compound, symmetry, case, method, remark, result, measured
Mn6AuGaC2, P4/mmm, +0.5% biaxial strain in the (100) plane, optB88-vdW, -, net spin moment 1.4 μ_B/atom, -
hexagonal InGaSe2, P63mc, -1.5% biaxial strain in the (0001) plane, PET-OMat-S+D3(BJ) (machine-learned potential), -, elastic strain energy 3.571 meV atom⁻¹; avg. in-plane stress (+ = tension) -1.452 GPa, -
cubic zinc fluoride (ZnF2), Fm-3m, -, HSE06@PBE, -, "computed direct gap Eg,dir 6.809 eV", ZnF2 (P42/mnm): band gap = 7.0 eV
CoAgAl5, Cm, -, DFT (PBE), -, V/N 15 Å3/atom, -
B2AsSb, R3m, -1% uniaxial strain along [0001], DFT (PBE), -, V/N 16 Å3/atom, -
rhombohedral cesium hexafluorobismuthate (CsBiF6), R-3, -0.5% biaxial strain in the (0001) plane, DFT (PBE), -, unit cell dimension a 8.206 angstrom; c-axis length 8.489 angstrom; density ρ 4.587 g/cm3; average distance from each atom to its closest neighbor 2.182 angstrom; minimum distance from F to its nearest neighbors 2.040 angstrom; distance from F to its farthest first-shell neighbor 2.040 angstrom, "unstrained CsBiF6 (R-3): a = 7.93, c = 8.27 Å (powder)"
orthorhombic Li2CuAlN2, Pmn21, -, PET-MAD-S 1.6 (machine-learned potential), without LO-TO splitting, ω_max(Γ) 778 1/cm, -
hexagonal tin carbide (SnC), P63mc, +2% biaxial strain in the (0001) plane, DFT (r2SCAN), -, hole eff. mass (directional harmonic avg.) 0.185 m_0; avg. in-plane stress (+ = tension) 6.236 GPa, -